Calculated properties

Cu2SCl (Pmn2_1); r2SCAN; energy relative to competing phases: 10 meV/atom; density of states at the Fermi level: 0.66 per eV per atom
Sc3SiSe2 (C2/m); r2SCAN; electrical resistivity of a square nanowire 8 nm wide at 300 K (r2SCAN): 44.4 μΩ cm
AlCuLi2 (F-43m); r2SCAN; magnetic moment: 0.00 Bohr magnetons per atom
CoNi2KO6 (Cmcm); r2SCAN+U; theoretical minimum direct energy gap: 1.97 eV
(001)-oriented AuZn2TlTe4 surface (I-42m); r2SCAN; surface formation energy: 0.26 J/m^2
Zr3C2Cl2 (P-3m1), wavelength: 555, thickness: 200; PBEsol; lowest principal plasma energy: 0.06 eV; ω_p,mid/ω_p,max (principal values): 1; optical reflectivity at a wavelength of 555 nm: 16 %; plasmonic quality factor −ε_1/ε_2 at 555 nm: 0.00; CIELAB L*: 50; colour coordinate a*: 9
RhSmSe3 (Pnma); r2SCAN (remark: 4f moments left out); magnetic moment: 0.00 Bohr magnetons per atom
Ni4Fe5Si18 (I4/mmm); r2SCAN, from the Fermi surface; average plasma frequency: 4.18 eV
Al2Mo (P6_222); r2SCAN, for the best-conducting or the mean polarisation (remark: above a zero of ε1 at 0.62 eV that is too damped to count); lowest plasmon energy (best-conducting or mean polarization): 18.77 eV
K4Hf2(O2)F10 (C2/m); the Bethe-Salpeter equation for an X-ray absorption spectrum (on r2SCAN's bands); O K-edge XANES first-peak cross section (BSE): 5.97 Mb
zircon (ZrSiO4); HSE06; theoretical minimum direct energy gap: 6.73 eV; theoretical E_g (with SOC): 6.45 eV [measured: band gap = 7.1 eV (estimate from synchrotron-excited luminescence spectra)]
Hf6O (R-3); r2SCAN; compression modulus: 135 GPa
InCaSi (P3m1); r2SCAN; crystal density: 4.04 g cm⁻³; energy relative to competing phases: 149 meV/atom; atomisation energy per atom: 3.42 eV per atom; density of states at the Fermi level: 0.35 per eV per atom
monoclinic neodymium dititanate (P2_1), temperature: 300; r2SCAN+U; c-axis lattice thermal conductivity at 300 K from the Boltzmann transport equation with r2SCAN+U: 2.05 W/m·K
AlV6As (F4_132); r2SCAN (remark: the magnetic order is undecided); maximum local magnetic moment: 0.07 μ_B; magnetisation μ_0M: 0.06 T; absolute DOS spin polarization at E_F: 13 %; energy gain of the FM state over the most stable alternative spin configuration: 0.0 meV per magnetic atom
Zn6Se7 (C2/c), temperature: 300; Boltzmann equation in PET-MAD, on a structure that the potential relaxed and DFT didn't; isotropic average of the lattice thermal conductivity κ_l at 300 K from MLP-based BTE calculations: 7.25 W/m·K; Tr(κ_L)/3 of the isotope-pure crystal at 300 K from the phonon Boltzmann equation with an ML interatomic potential: 7.52 W/m·K; mode-averaged relative phonon linewidth ⟨Γ/ω⟩ (MLFF + BTE, 300 K): 1.15 %; wave-like tunneling fraction of κ_L at 300 K from the Boltzmann transport equation with a machine learning potential: 3.35 %; fraction of the scattering of heat-carrying phonons arising from four-phonon (4ph) processes at 300 K in a Boltzmann transport calculation with a machine learning interatomic potential (MLIP): 11.5 %; phonon mean free path at 50% cumulative lattice thermal conductivity at 300 K (BTE, machine-learning potential): 68.6 nm
Sr4V3O10 (I4/mmm); r2SCAN, with independent particles; film k at 365 nm: 0.81; refractive index n of the film at 365 nm: 2.45
LiYMgWN4 (P21/c); r2SCAN; high-frequency dielectric constant: 5.21; lowest Γ-point optical vibrational wavenumber: 52 cm⁻¹; highest Γ-point phonon frequency including LO–TO splitting: 902 cm⁻¹; mean polar phonon frequency: 294 cm⁻¹
(001)-oriented Hf4N5 surface (I4/m); r2SCAN; surface formation energy: 1.40 J/m^2
MgGeTeO6 (P4_2nm); G0W0 with spin-orbit coupling; theoretical bandgap: 3.87 eV
(211)-oriented Sc4HO3 surface (Pm-3m); r2SCAN; surface formation energy: 1.20 J/m^2
manganese silicon nitride (Pna2_1); HSE06; theoretical minimum direct energy gap: 4.35 eV
RhCoSi4 (I4_1/amd); r2SCAN; crystal density: 5.56 g cm⁻³; energy relative to competing phases: 37 meV/atom; atomisation energy per atom: 5.25 eV per atom; density of states at the Fermi level: 0.30 per eV per atom
tetragonal PbTiO3 (P4mm); HSEsol; theoretical bandgap: 2.92 eV